{"compound": "CsSnI2Br perovskite", "space_group": "P4/mmm", "method": "PET-MAD-S 1.6 (machine-learned potential)", "remark": "without LO-TO splitting", "highest-frequency Γ mode without LO–TO splitting [1/cm]": 56}
{"compound": "Bi2LiRbO4", "space_group": "C2", "method": "SevenNet-0+D3(BJ) (machine-learned potential)", "remark": "without LO-TO splitting", "highest-frequency Γ mode without LO–TO splitting [1/cm]": 535}
{"compound": "vacancy-ordered double perovskite SnCs2I6", "method": "DFT (LDA)", "remark": "without LO-TO splitting", "highest-frequency Γ mode without LO–TO splitting [1/cm]": 165}
{"compound": "zincblende CdS", "system": "uniaxial strain ε = +2% along [111]", "method": "Stillinger-Weber (force field)", "remark": "without LO-TO splitting", "highest-frequency Γ mode without LO–TO splitting [1/cm]": 379, "experiment": "CdS (F-43m): highest zone-centre phonon 246 cm⁻¹ (film, 4.1 nm, 100 K, in situ resonant Raman)"}
{"compound": "ordered Sn0.5Si0.5O2", "space_group": "Cmmm", "system": "uniaxial strain ε = -0.5% along [001]", "method": "DFT-PBE", "remark": "without LO-TO splitting", "highest-frequency Γ mode without LO–TO splitting [1/cm]": 802}
{"compound": "NaAsSe2", "space_group": "R-3m", "method": "PET-OMat-S (machine-learned potential)", "remark": "without LO-TO splitting", "highest-frequency Γ mode without LO–TO splitting [1/cm]": 215}
{"compound": "Nb3Mo", "space_group": "Fm-3m", "method": "MACE-MPA-0 (machine-learned potential)", "remark": "without LO-TO splitting", "highest-frequency Γ mode without LO–TO splitting [1/cm]": 230}
{"compound": "cubic HgF2", "method": "DFT-PBE", "remark": "without LO-TO splitting", "highest-frequency Γ mode without LO–TO splitting [1/cm]": 222}
{"compound": "NbTa2TiC4", "space_group": "P2/m", "method": "PET-MAD-S 1.6 (machine-learned potential)", "remark": "without LO-TO splitting", "highest-frequency Γ mode without LO–TO splitting [1/cm]": 678}
{"compound": "TaAlPb2O6", "space_group": "P4/mmm", "method": "MACE-MPA-0 (machine-learned potential)", "remark": "without LO-TO splitting", "highest-frequency Γ mode without LO–TO splitting [1/cm]": 676}
{"compound": "GaIn2As3", "space_group": "I-4m2", "method": "DFT-PBE", "remark": "without LO-TO splitting", "highest-frequency Γ mode without LO–TO splitting [1/cm]": 235}
{"compound": "HgSnCO", "space_group": "R3m", "system": "+3.6% shear strain between [1-100] and [0001]", "method": "DFT-r2SCAN", "remark": "without LO-TO splitting", "highest-frequency Γ mode without LO–TO splitting [1/cm]": 605}
{"compound": "SnMgLi2", "space_group": "Fm-3m", "method": "PET-MAD-S 1.6 (machine-learned potential)", "remark": "without LO-TO splitting", "highest-frequency Γ mode without LO–TO splitting [1/cm]": 348}
{"compound": "B3 ZnO", "method": "PBE+D3", "remark": "without LO-TO splitting", "highest-frequency Γ mode without LO–TO splitting [1/cm]": 368, "experiment": "ZnO (P63mc): highest zone-centre phonon 552 cm⁻¹ (the silent B1 mode, at 10 K, by inelastic neutron scattering, on a single crystal)"}
{"compound": "B20 MnSi", "space_group": "P213", "method": "DFT-PBE", "remark": "without LO-TO splitting", "highest-frequency Γ mode without LO–TO splitting [1/cm]": 463, "experiment": "highest zone-centre phonon 450.9 cm⁻¹ (B20 cubic, single crystal, 40 K, inelastic neutron scattering)"}
{"compound": "BN", "system": "two-dimensional structure", "method": "PBE+D3(BJ)", "remark": "without LO-TO splitting", "highest-frequency Γ mode without LO–TO splitting [1/cm]": 1352}
{"compound": "rutile TiO2", "method": "DFT-PBEsol", "remark": "without LO-TO splitting", "highest-frequency Γ mode without LO–TO splitting [1/cm]": 797, "experiment": "highest zone-centre phonon 826 cm⁻¹ (rutile, single crystal, B2g mode)"}
{"compound": "Zn2Cd3MgS6", "space_group": "P3m1", "method": "PET-OMat-S (machine-learned potential)", "remark": "without LO-TO splitting", "highest-frequency Γ mode without LO–TO splitting [1/cm]": 369}
{"compound": "ordered W0.5Mo0.5S2", "system": "two-dimensional structure, biaxial strain ε_∥ = +2%", "method": "PET-OMAD-S (machine-learned potential)", "remark": "without LO-TO splitting", "highest-frequency Γ mode without LO–TO splitting [1/cm]": 441}
{"compound": "wurtzite GaN", "space_group": "P63mc", "method": "GFN1-xTB (tight binding)", "remark": "without LO-TO splitting", "highest-frequency Γ mode without LO–TO splitting [1/cm]": 461, "experiment": "highest zone-centre phonon 692 cm⁻¹ (300 K, inelastic x-ray scattering)"}
{"compound": "MoSnTi2S8", "space_group": "C2/m", "method": "GFN1-xTB (tight binding)", "remark": "without LO-TO splitting", "highest-frequency Γ mode without LO–TO splitting [1/cm]": 354}
{"compound": "3R graphite (C)", "method": "GFN1-xTB (tight binding)", "remark": "without LO-TO splitting", "highest-frequency Γ mode without LO–TO splitting [1/cm]": 1500, "experiment": "C (diamond, Fd-3m): highest zone-centre phonon 1332 cm⁻¹ (single crystal, Raman)"}
{"compound": "GaZnAu", "space_group": "F-43m", "method": "MACE-MPA-0 (machine-learned potential)", "remark": "without LO-TO splitting", "highest-frequency Γ mode without LO–TO splitting [1/cm]": 135}
{"compound": "Ni3Pd3FeMn", "space_group": "P4mm", "method": "MACE-MPA-0 (machine-learned potential)", "remark": "without LO-TO splitting", "highest-frequency Γ mode without LO–TO splitting [1/cm]": 236}
{"compound": "beta-AlCo", "method": "DFT-r2SCAN", "remark": "without LO-TO splitting", "highest-frequency Γ mode without LO–TO splitting [1/cm]": 350}
{"compound": "MoNbLiO6", "space_group": "R3", "method": "DFT-PBE", "remark": "without LO-TO splitting", "highest-frequency Γ mode without LO–TO splitting [1/cm]": 920}
{"compound": "rocksalt TiN", "system": "(110) plane strained biaxially by +1.5%", "method": "GFN1-xTB (tight binding)", "remark": "without LO-TO splitting", "highest-frequency Γ mode without LO–TO splitting [1/cm]": 279}
{"compound": "beta-GaSe", "space_group": "P63/mmc", "system": "at 1.5 gigapascals", "method": "PET-OMAD-S+D3(BJ) (machine-learned potential)", "remark": "without LO-TO splitting", "highest-frequency Γ mode without LO–TO splitting [1/cm]": 315, "experiment": "GaSe (hexagonal layered (beta), P63/mmc) at ambient pressure: highest zone-centre phonon 306.4 cm⁻¹ (single crystal, Raman scattering)"}
{"compound": "Cu2Co", "space_group": "Fm-3m", "method": "PET-OMat-S (machine-learned potential)", "remark": "without LO-TO splitting", "highest-frequency Γ mode without LO–TO splitting [1/cm]": 250}
{"compound": "Ga3As2Sb", "space_group": "Imm2", "method": "MACE-MPA-0+D3(BJ) (machine-learned potential)", "remark": "without LO-TO splitting", "highest-frequency Γ mode without LO–TO splitting [1/cm]": 255}
{"compound": "rocksalt LuS", "space_group": "Fm-3m", "method": "DFT-PBEsol", "remark": "without LO-TO splitting", "highest-frequency Γ mode without LO–TO splitting [1/cm]": 293}
{"compound": "HgZn3S4", "space_group": "P-4m2", "system": "+2.4% biaxial strain in the (001) plane", "method": "CHGNet 0.3.0 (machine-learned potential)", "remark": "without LO-TO splitting", "highest-frequency Γ mode without LO–TO splitting [1/cm]": 282}